Q: What does DFT-r2SCAN give for NiCuAl (Imma)?
A: The formation energy is -0.09 eV/atom.

Task: estimate the PET-OMat-S (machine-learned potential) result for Hf3Sc3CoSb2 (P-62m).
Answer: formation energy -0.57 eV/atom

Q: What does AM05 give for C4Cl2F6Te (C2/c) (remark: doubtful: it includes the strain energy of another functional's geometry)?
A: The formation energy is -0.75 eV/atom.

Q: What does DFT-r2SCAN give for SnTl2H5F (I4mm)?
A: The formation energy is -0.13 eV/atom.

Q: What does optB88-vdW give for Pb2Sn2MgCdSe6 (C2) (remark: doubtful: it includes the strain energy of another functional's geometry)?
A: The formation energy is -0.69 eV/atom.

Task: estimate the PET-OMat-S (machine-learned potential) result for Sn2GeTeSe3 (P1) (P1 order with 46% unlike pairs).
Answer: formation energy -0.26 eV/atom

Task: estimate the DFT-r2SCAN result for CsIH6 (R-3m).
Answer: formation energy 0.69 eV/atom

Q: What does PET-OMat-S (machine-learned potential) give for Zn5NiPdSr (Imm2)?
A: The formation energy is -0.29 eV/atom.

Q: What does PET-OMat-S (machine-learned potential) give for AgCoLa2 (P2/m)?
A: The formation energy is -0.14 eV/atom.

Task: estimate the DFT-PBEsol result for In2Ti6O (Fm-3m).
Answer: formation energy -0.80 eV/atom

Task: estimate the PET-OMat-S+D3(BJ) (machine-learned potential) result for KBaHgSb (P-43m).
Answer: formation energy -0.67 eV/atom

Task: estimate the DFT (LDA) result for C20H12As4S4 (C2/c) (remark: doubtful: it includes the strain energy of another functional's geometry).
Answer: formation energy 0.09 eV/atom

Q: What does optPBE-vdW give for Ti4C3Bi (R-3m) (remark: doubtful: it includes the strain energy of another functional's geometry)?
A: The formation energy is -0.76 eV/atom.

Q: What does DFT-PBEsol give for Ga6NP4As (P3m1)?
A: The formation energy is -0.28 eV/atom.

Task: estimate the TM result for AuMgRbTe2 (I-4m2).
Answer: formation energy -0.72 eV/atom

Q: What does DFT-PBEsol give for Ni3Ti3Ge2Si (Imm2)?
A: The formation energy is -0.76 eV/atom.

Q: What does DFT-r2SCAN give for Fe2Co3Ga (Cmmm) (remark: doubtful: it includes the strain energy of another functional's geometry)?
A: The formation energy is -0.24 eV/atom.

Task: estimate the DFT (LDA) result for AuLaGe (P63mc) (remark: doubtful: it includes the strain energy of another functional's geometry).
Answer: formation energy -0.91 eV/atom

Q: What does DFT-HSE06 give for ZnLuPO (R-3m)?
A: The formation energy is -1.96 eV/atom.

Q: What does MACE-MPA-0 (machine-learned potential) give for ferroelectric LiTaO3 (R3c)?
A: The formation energy is -2.88 eV/atom.
Measurements on LiTaO3 (R3c) find a formation enthalpy of -2.935 eV/atom (rhombohedral, powder, 298 K, oxide melt solution calorimetry with thermochemical cycle).

Q: What does DFT-PBEsol give for Ni3Ge4 (C2/m)?
A: The formation energy is -0.32 eV/atom.

Q: What does DFT-PBEsol give for InPtSi (Pnma)?
A: The formation energy is -0.35 eV/atom.

Task: estimate the AM05 result for Zn2Hg2CdS5 (R3m) (remark: doubtful: it includes the strain energy of another functional's geometry).
Answer: formation energy -0.44 eV/atom

Q: What does PET-OMat-S (machine-learned potential) give for ScAgSn2Se4 (P1)?
A: The formation energy is -0.72 eV/atom.

Q: What does DFT (LDA) give for Ag2NaPS4 (I-42m) (remark: doubtful: it includes the strain energy of another functional's geometry)?
A: The formation energy is -0.50 eV/atom.

Q: What does DFT-r2SCAN give for Cs2InBr4Cl (I4mm)?
A: The formation energy is -1.73 eV/atom.

Task: estimate the DFT-HSE06 result for Rb2FeSe2 (Ibam).
Answer: formation energy -1.05 eV/atom

Q: What does DFT-r2SCAN give for Tl2BeGeTe4 (I-42m) (I-42m order with 33% unlike pairs)?
A: The formation energy is -0.24 eV/atom.

Task: estimate the DFT-PBEsol result for FeLuSi (P-62m).
Answer: formation energy -0.57 eV/atom

Task: estimate the LAK result for VPO5 (P4/nmm) (started as P4/nmm).
Answer: formation energy -2.48 eV/atom
In the lab, VPO5 (phase not stated) shows a formation enthalpy of -1658.5 kJ/mol, or -2.4556 eV/atom (298 K).

Q: What does DFT-PBEsol give for ScPO4 (Cmcm)?
A: The formation energy is -2.96 eV/atom.

Task: estimate the DFT-HSE06 result for InCu3AuAg (P-3m1) (P-3m1 order with 0% unlike pairs) (remark: doubtful: it includes the strain energy of another functional's geometry).
Answer: formation energy -0.03 eV/atom